Simulation summary

rhombohedral Mn$_{2}$ZrTiO$_{6}$ (R3) by GGA-PBEsol → maximum atom-resolved spin moment 4.913 Bohr magnetons
CrSnTe3 (R-3) by DFT-LDA → maximum atom-resolved spin moment 2.807 Bohr magnetons
tetragonal CoPd$_{3}$ (P4/mmm), keeping the CoNi$_{3}$ lattice by GGA-PBEsol (remark: doubtful) → maximum atom-resolved spin moment 0.995 Bohr magnetons [observed: unstrained CoPd3 (phase not stated): ordered moment 2 μB (for Co, neutron diffraction)]
Co3Ag3Sn2 (Pmm2), +1% biaxial strain in the (100) plane by GGA-PBE (remark: doubtful: the k-mesh, or the interpolation on it, may be too coarse) → maximum atom-resolved spin moment 1.597 Bohr magnetons
tetragonal Mn$_{2}$BiCl (P4mm) by RPBE → maximum atom-resolved spin moment 3.389 Bohr magnetons
tetragonal EuGa$_{2}$Al$_{2}$ (I4/mmm) by GGA-PBE → maximum atom-resolved spin moment 6.552 Bohr magnetons
calcite-type VBO3 (R-3c), spins alternating (0001) planes by GGA-PBE → maximum atom-resolved spin moment 1.737 Bohr magnetons, ΔE with respect to the FM-initialized state 95.15 meV per V atom
tetragonal CrFe$_{4}$As$_{2}$ (P4$_{2}$/mnm) by GGA-PBE → maximum atom-resolved spin moment 3.090 Bohr magnetons
rhombohedral BaMnO$_{3}$ (R3m), +4.5% (0001) biaxial strain by mBJ → maximum atom-resolved spin moment 2.548 Bohr magnetons [observed: unstrained BaMnO3 (hexagonal, P63/mmc): ordered moment 3 μB (for Mn, 1.8 K)]
cobalt carbonate (CoCO3) (R-3c, #167), on the lattice of MnCO3 by GGA-PBE → maximum atom-resolved spin moment 2.541 Bohr magnetons
CaFeH3 (Pm-3m) by GGA-PBE → maximum atom-resolved spin moment 1.073 Bohr magnetons
cubic SrCo$_{3}$Ru$_{4}$O$_{12}$ (Im$\bar{3}$) by PBE+U → maximum atom-resolved spin moment 2.460 Bohr magnetons
spinel MnRh$_{2}$O$_{4}$ by r²SCAN → maximum atom-resolved spin moment 4.377 Bohr magnetons
tetragonal Li$_{3}$Ni$_{2}$O$_{2}$F$_{3}$ (I4/mmm) by r²SCAN → maximum atom-resolved spin moment 1.610 Bohr magnetons
orthorhombic EuAu$_{5}$Si$_{3}$ (Cmcm) by PBE+U → maximum atom-resolved spin moment 6.740 Bohr magnetons
FeTa2O6 (P42/mnm) by GGA-PBE → maximum atom-resolved spin moment 3.507 Bohr magnetons [observed: ordered moment 4.08 μB (for Fe)]
cubic MnGa (Pm$\bar{3}$m), keeping the MnNi lattice by GGA-PBE → maximum atom-resolved spin moment 2.324 Bohr magnetons
cubic V$_{6}$Co$_{6}$B (Fd$\bar{3}$m) by GGA-PBE → maximum atom-resolved spin moment 0.000 Bohr magnetons
monoclinic Bi$_{3}$Fe$_{2}$CoO$_{9}$ (C2/m) by PBE+U → maximum atom-resolved spin moment 4.210 Bohr magnetons
hexagonal Cr$_{6}$InP$_{4}$ (P$\bar{6}$m2) by GGA-PBE → maximum atom-resolved spin moment 1.020 Bohr magnetons
sidorenkite (Na$_{3}$MnCPO$_{7}$), [010] axis strained uniaxially by -1.6% by GGA-PBEsol → maximum atom-resolved spin moment 4.370 Bohr magnetons, elastic strain energy 0.954 meV atom⁻¹, tension-positive uniaxial stress -1.436 GPa
monoclinic Li$_{2}$MnFeO$_{4}$ (P2), -1.5% (001) biaxial strain by GGA-PBE → maximum atom-resolved spin moment 3.502 Bohr magnetons, elastic strain energy 2.741 meV atom⁻¹
orthorhombic MnNi (Amm2), [010] axis strained uniaxially by +2% by r²SCAN → maximum atom-resolved spin moment 3.295 Bohr magnetons
CeVO4 (I41/amd), +1.6% biaxial strain in the (100) plane by GGA-PBE → maximum atom-resolved spin moment 0.798 Bohr magnetons, elastic strain energy 5.539 meV atom⁻¹, mean in-plane normal stress in the tension-positive convention 3.916 GPa
spinel MnO$_{2}$ by revTPSS (remark: not the ground state) → maximum atom-resolved spin moment 2.844 Bohr magnetons [observed: MnO2 (P42/mnm): ordered moment 2.34 μB (for Mn)]
tetragonal AgMnRhF$_{6}$ (P4$_{2}$nm) by r²SCAN → maximum atom-resolved spin moment 4.600 Bohr magnetons
orthorhombic Na$_{2}$MnOF$_{4}$ (Cmc2$_{1}$) by PBE+U → maximum atom-resolved spin moment 3.000 Bohr magnetons
orthorhombic CdZnMn$_{4}$O$_{8}$ (F222), -1.5% (001) biaxial strain by GGA-PBEsol → maximum atom-resolved spin moment 3.032 Bohr magnetons, elastic strain energy 3.105 meV atom⁻¹, mean in-plane normal stress in the tension-positive convention -2.754 GPa
CdMnBi2 (P4/nmm) by HSE03 → maximum atom-resolved spin moment 4.209 Bohr magnetons
orthorhombic Co$_{2}$MoSi$_{3}$ (Pmc2$_{1}$) by GGA-PBE → maximum atom-resolved spin moment 0.360 Bohr magnetons
double perovskite RuNiGd2O6 by PBE+U → maximum atom-resolved spin moment 6.850 Bohr magnetons
Ni3TeO6 (R3) by r²SCAN → maximum atom-resolved spin moment 1.680 Bohr magnetons [observed: ordered moment 1.93 μB (for Ni, 1.5 K, neutron powder diffraction)]